Simulation summary

When monoclinic BiAs2InSe2Te4 (space group No. 6) ((001)-plane biaxial strain: -1.5%) is calculated with HSE06, the calculated Eg (direct) is 0.495 eV.
When monoclinic calcium antimonide (CaSb4) (space group No. 14) is calculated with HSE06, the calculated Eg (direct) is 0.735 eV.
We ran GW (G0W0@HSE06) on SiBiSe3 (space group R-3) and found that its calculated Eg (direct) is 1.733 eV.
We ran HSE06 on Cd6S5Se (space group R3m) (at 2 GPa) and found that its calculated Eg (direct) is 1.820 eV.
We ran r2SCAN+D3(BJ) on tetragonal tin tetraiodide (space group No. 121) and found that its calculated Eg (direct) is 2.117 eV. Experimentally, SnI4 (Pa-3) has an optical gap of 2.6 eV (film, UV-vis absorption).
We ran HSE06 on rhombohedral strontium palladium bromide (SrPdBr6) (space group No. 166) (remark: doubtful: it relaxed to a cell whose proportions differ from the given one's by over 8%) and found that its calculated Eg (direct) is 1.634 eV.
We ran B3LYP on monoclinic potassium gold copper telluride (K2AuCuTe2) (space group No. 12) and found that its calculated Eg (direct) is 2.770 eV.
When tetragonal silver mercury aluminum sulfide (AgHg2AlS4) (space group No. 121) is calculated with rSCAN, the calculated Eg (direct) is 0.958 eV.
When InGa4AlP6 (space group Pmm2) (+3% uniaxial strain along [001]) is calculated with HSE06, the calculated Eg (direct) is 2.344 eV, the mh* (harmonic average over directions) is 0.251 m₀, the strain energy Es is 5.773 meV/atom and the stress along the uniaxial loading direction (positive for tension) is 2.985 GPa.
When cubic sodium hexafluorotantalate (space group No. 225) is calculated with DD-r2SCANH, the calculated Eg (direct) is 13.08 eV.
When Li2V2SeTe3 (space group P3m1) (at 4 GPa) is calculated with WC, the calculated Eg (direct) is 0.275 eV.
When orthorhombic MgTeMoO6 (space group No. 18) ((001)-plane biaxial strain: +3%) is calculated with rev-vdW-DF2, the calculated Eg (direct) is 3.037 eV.
When GeSi2 (space group P3m1) is calculated with HSEsol, the calculated Eg (direct) is 1.703 eV.
When monoclinic niobia (space group No. 12) is calculated with HSE06, the calculated Eg (direct) is 4.285 eV. In the lab, Nb2O5 (orthorhombic T-phase, Pbam) shows a band gap of 3.42 eV (powder, UV-vis spectroscopy).
We ran DD-RSH-CAM on C8H9NSe (space group P-1) (at 0.5 GPa) and found that its calculated Eg (direct) is 4.013 eV.
We ran HSE06 on monoclinic Sr2SiS4 (space group No. 11) and found that its calculated Eg (direct) is 4.169 eV. Experiment gives it a band gap of 4.35 eV (monoclinic P21/m, powder, diffuse reflectance).
We ran HSE06 on Sn2Si5C (space group I-4) (+2.4% biaxial strain in the (001) plane) and found that its calculated Eg (direct) is 0.714 eV.
When tetragonal sodium cadmium indium selenide (NaCd2InSe4) (space group No. 121) (lattice parameters set to AgCd2InSe4 values) is calculated with HSE12s, the calculated Eg (direct) is 2.229 eV.
We ran DSH on monoclinic lanthanum gold aluminum oxide (LaAu2AlO4) (space group No. 12) and found that its calculated Eg (direct) is 2.885 eV.
We ran HSEsol on InSb5Te9 (space group P3m1) and found that its calculated Eg (direct) is 0.463 eV.
We ran HSE06 on a two-dimensional crystal of Ge2Bi2Se5 (isotropic in-plane strain of -0.5%) and found that its calculated Eg (direct) is 1.148 eV, its strain energy Es is 0.450 meV/atom and its mean in-plane 2D stress (positive = tensile) is -0.741 N/m.
We ran LDA on tetragonal Ba4PBiO (space group No. 107) and found that its calculated Eg (direct) is 0.477 eV.
We ran HSE03 on a two-dimensional crystal of Hf2SSe3 and found that its calculated Eg (direct) is 1.317 eV.
When monoclinic elemental fluorine (space group No. 14) is calculated with DD-r2SCANH, the calculated Eg (direct) is 11.47 eV.
When Au2HgGeS3Se (space group Cm) is calculated with AM05, the calculated Eg (direct) is 0.347 eV.
When tetragonal beryllium mercury selenide (BeHg4Se5) (space group No. 82) ((100)-plane biaxial strain: +0.8%) is calculated with B1WC (remark: doubtful: the gap is so narrow that the bands may be crossed or inverted), the calculated Eg (direct) is 0.092 eV.
We ran r2SCAN+rVV10 on molybdic oxide-II (space group No. 11) ((001)-plane biaxial strain: -0.5%) and found that its calculated Eg (direct) is 3.065 eV. Measurements on MoO3 (orthorhombic alpha-MoO3, Pnma) find a smallest direct gap of 3.2 eV (nanostructure, diffuse reflectance spectroscopy).
We ran HSE06 on tetragonal indium(III) nitride (space group No. 136) and found that its calculated Eg (direct) is 0.821 eV and its mh* (harmonic average over directions) is 0.221 m₀. In the lab, InN (P63mc) shows a band gap of 0.7 eV (approximate).
When tetragonal SiGe7 (space group No. 115) is calculated with HSE06, the calculated Eg (direct) is 1.043 eV.
When AuPF6 (space group C2/c) is calculated with DSH, the calculated Eg (direct) is 7.625 eV.
We ran HSE06 on NaCl-type barium sulphide and found that its calculated Eg (direct) is 3.271 eV. Experimentally, BaS (Fm-3m) has a smallest direct gap of 3.94 eV (NaCl type, single crystal, 2 K, direct gap at X point).
We ran WC on Hf3GeO8 (space group I-42m) (on the lattice of Hf3SiO8) and found that its calculated Eg (direct) is 4.785 eV.